DFT results

Compound & Symmetry & System & experiment & Functional & Remark & Result \\
\hline
La3Pt4Zn7 & Immm & (123) surface & - & DFT (r2SCAN) & - & surface energy σ 1.04 J m-2 \\
tetragonal V5SiC2 & I4/mcm, no. 140 & - & - & DFT (PBEsol) & - & B_0 259 GPa \\
La9Ni5O19 & Fmm2 & - & - & r2SCAN+U & - & net magnetic moment μ 0.00 μB/atom \\
monoclinic Li2SnS3 & C2/c, no. 15 & - & band gap 2.38 eV & hybrid DFT (HSE06) & - & calculated bandgap energy 2.30 eV \\
monoclinic SrRhSi2 & P21/m, no. 11 & (102) face & - & DFT (r2SCAN) & - & work function Φ 3.36 eV \\
orthorhombic NbAu3 & Pmmn, no. 59 & (010) face & - & DFT (r2SCAN) & - & work function Φ 4.81 eV \\
cubic YZrRh2 & Fm-3m, no. 225 & - & - & DFT (r2SCAN) & - & mass per unit volume 8.56 g/cc; energy of cohesion 5.98 eV per atom; electronic DOS g(E_F) 0.757 per eV per atom \\
cubic Ba2ScRuO6 & Fm-3m, no. 225 & - & - & r2SCAN+rVV10 & - & mass per unit volume 6.43 g/cc; decomposition energy ΔE_d (compound minus competing phases) -108 meV/atom; energy of cohesion 6.07 eV per atom \\
Sr2VCl6 & P21/c & - & - & hybrid DFT (HSE06) & - & calculated bandgap energy 4.41 eV \\
trigonal LaHf2N3 & P-3m1, no. 164 & - & - & the RPA on the rivals' mixture (on r2SCAN's orbitals) & - & RPA energy with respect to decomposition products -23 meV/atom \\
monoclinic Nb2Te2S & P21/m, no. 11 & (010) face & - & DFT (r2SCAN) & on (010), with the saddle 0.04 eV below the gas & E_a(H2(g) dissociative adsorption, r2SCAN) 0 eV \\
rhombohedral Ba3Mo2O9 & R-3c, no. 167 & Cu in an interstitial position (Cu_i) & - & the study of a defect (r2SCAN, against HSE06's band edges) & - & ΔE_f of the defect at midgap under optimal growth conditions for its formation 1.62 eV; interstitial formation energy at mid-gap (elemental reference) 1.62 eV \\
orthorhombic CaNiGe2 & Cmcm, no. 63 & (110) face, spin polarization neglected & - & DFT (PBEsol) & - & surface energy σ 0.99 J m-2 \\
monoclinic KYMnWO6 & P21, no. 4 & - & - & r2SCAN+U & - & largest local moment 4.14 Bohr magnetons; saturation magnetic polarisation J_s 0.00 T; lowest energy among non-FM spin configurations, referenced to FM -4 meV per magnetic atom \\
tetragonal K2HgGeTe4 & I-42m, no. 121 & - & - & the study of doping limits (r2SCAN, against HSE06's band edges) & - & n-type doping limit below the conduction band minimum -0.22 eV \\
tetragonal MgFeSn4 & I4/mcm, no. 140 & - & - & DFT (r2SCAN) & - & shear modulus μ 37 GPa; tensile modulus 91 GPa \\